Calculations on the (010) surface of alpha-PbO2-type GeO2 in Pbcn (8.1 Å film) with WC yield an electron affinity of 6.50 eV.

With PBE+D3(BJ), we obtain for MoSeTe in R3m an elastic stiffness constant C13 of 20.19 GPa, an elastic stiffness constant C33 of 62.06 GPa, an elastic stiffness constant C44 of 27.42 GPa and a Poisson's ratio (Voigt–Reuss–Hill average) of 0.202.

Calculations on Al at the Si position (Al_Si) in Zr5C3Si2 in C2/m (1 in 6) with LDA yield a lattice constant a of 5.680 Å, a lattice constant b of 3.280 Å, a c of 16.30 Å, an avg. dopant–NN distance (6 neighbors) of 2.882 Å and a ΔV_atom/V_atom of 0.881 %.

With GGA-PBE, we obtain for the (10-10) surface of V2AlC MAX phase in P63/mmc (5.0 Å film) (remark: doubtful) a DOS near EF (about ±0.2 eV) of 0.665 states/eV per atom.

With HSE, we obtain for Ir at the Pd position (Ir_Pd) in CaPdBr6 in R-3 (1 in 4) (remark: doubtful) a calculated widest DOS gap near the Fermi level EF of 0.900 eV.

With r²SCAN, we obtain for a neutral O monovacancy (V_O) (next to 1 P) in Sc2AsPO8 in I-4m2 (48-atom cell) a calculated widest DOS gap near the Fermi level EF of 3.358 eV and a calculated energy separation between the highest filled and lowest empty states of 3.358 eV.

Calculations on Fe4AsP in P4mm with GGA-PBE (remark: not the ground state) yield a lattice constant a of 3.578 Å and a c of 5.719 Å.

With PBE+D3(BJ), we obtain for a neutral Se antisite on the Te site (Se_Te) (site 1 of 3) in NbSeTe in Cm (27-atom cell) an average nearest-neighbor outward relaxation at the defect site of -0.009 Å and a largest host-atom relaxation distance of 0.032 Å.

Calculations on the (010) surface plane of ordered Ta0.25Nb0.75O2 in Cmmm (7.0 Å film) with GGA-PBE yield a surface energy σ of 0.87 J m⁻².

With RPBE, we obtain for the (11-20) surface plane of ordered MgS0.5Se0.5 in R-3m (9.4 Å film) an electron affinity of 3.70 eV.

Calculations on the (111) surface of NiSi2 in Fm-3m (12.4 Å film) with GGA-PBEsol yield a surface energy σ of 1.20 J m⁻².

With MACE-MPA-0 (machine-learned potential), we obtain for S at the N position (S_N) in rock salt TiN (1 in 16) a substitution energy E_sub of 2.37 eV.

With GGA-PBEsol, we obtain for the (100) surface plane of TiSiGe in Fdd2 (6.1 Å film) a surface energy σ of 2.08 J m⁻².

Calculations on Cd2Zn2Te3Se in R3m with LDA yield a mean atomic volume of 29.2 Å^3/atom.

Calculations on ordered Ta0.5Nb0.5C in R-3m with LDA yield a mean atomic volume of 10.7 Å^3/atom.

With LDA, we obtain for a neutral K vacancy in perovskite KMgF3 in Pm-3m (40-atom cell, from the pure elements) (remark: doubtful) a ΔEf of 7.34 eV.

With GGA-PBEsol, we obtain for ordered In2.5Al0.5BP4 in Pm a ρ of 4.343 g/cm^3, an avg. NN distance rNN of 2.251 Å, a lattice constant a of 7.786 Å, a lattice constant b of 3.857 Å, a c of 11.08 Å and a lattice parameter β (conventional cell) of 90.84 degrees.

Calculations on the (0001) surface plane of Fe2O3 in R-3c (8.9 Å film) with GGA-PBEsol yield a DOS near EF (about ±0.2 eV) of 0.834 states/eV per atom, an electron spin polarization in an energy window around EF of -79.87 % and a largest local spin magnetic moment μ_spin of 3.615 μ_B.

Calculations on the (010) surface plane of FeB4 in Pnnm (10.5 Å film) with LDA (remark: doubtful) yield a work function φ of 6.06 eV.

With r2SCAN+rVV10, we obtain for the (010) surface of CuSe2 in Pnnm (9.3 Å film) a DOS near EF (about ±0.2 eV) of 0.514 states/eV per atom.

With PBE+D3(BJ), we obtain for a 2D sheet of ordered W0.5Mo0.5S1.5Se0.5 in Cm (1 layer) a calculated electronic band gap of 1.77 eV.

Calculations on Hf3S5Te in Cm with PBE+D3(BJ) yield an enthalpy of formation of -1.54 eV/atom.

With GGA-PBEsol, we obtain for a neutral vanadium monovacancy (v_V) in CV2 in P-3m1 (27-atom cell, V-rich) a ΔEf of 4.80 eV.

With PET-OMat-S (machine-learned potential), we obtain for Rb2SnI6 in Fm-3m a Hill-averaged shear modulus GH of 3.35 GPa, a Young's modulus (Voigt–Reuss–Hill average) of 8.73 GPa, an elastic stiffness constant C11 of 10.16 GPa, an elastic stiffness constant C12 of 6.03 GPa, an elastic stiffness constant C44 of 4.63 GPa and a Poisson's ratio (Voigt–Reuss–Hill average) of 0.303.

With SevenNet-l3i5+D3(BJ) (machine-learned potential), we obtain for a 2D sheet of WSSe in Pm (3 layers) a cleavage energy of 0.57 J m⁻².

Calculations on L12 AlCu3 with r²SCAN yield a DOS near EF (about ±0.4 eV) of 0.285 states/eV per atom and a mixing energy relative to Cu and Al in the Fm-3m structure of -190.4 meV atom⁻¹.

Calculations on the (100) surface plane of ordered Ge0.5Si0.5O2 in Cmmm (12.3 Å film) with GGA-PBE yield an electron affinity of 5.42 eV.

With GGA-PBEsol, we obtain for Ta2MoCN2 in Amm2 a mean atomic volume of 11.2 Å^3/atom.

With HSE06@PBE, we obtain for ordered In0.4Al0.6As in C2 a calculated electronic band gap of 1.72 eV.

With GGA-PBE, we obtain for the (100) surface plane of D022 TaAl3 (7.7 Å film) an avg. NN distance rNN of 2.715 Å, a height difference between the highest and lowest nuclei in the film of 5.892 Å and a minimum nearest-neighbour distance of 2.680 Å.

With LDA, we obtain for a sheet of PbSnBr6 in R3 (2 layers) a cleavage energy of 0.23 J m⁻².

With GGA-PBE, we obtain for the (110) surface of rock-salt KCl in Fm-3m (9.0 Å film) an ionisation energy of 5.84 eV. When KCl (Fm-3m) is measured, the ionisation energy is 8.6 eV (slow-electron absorption).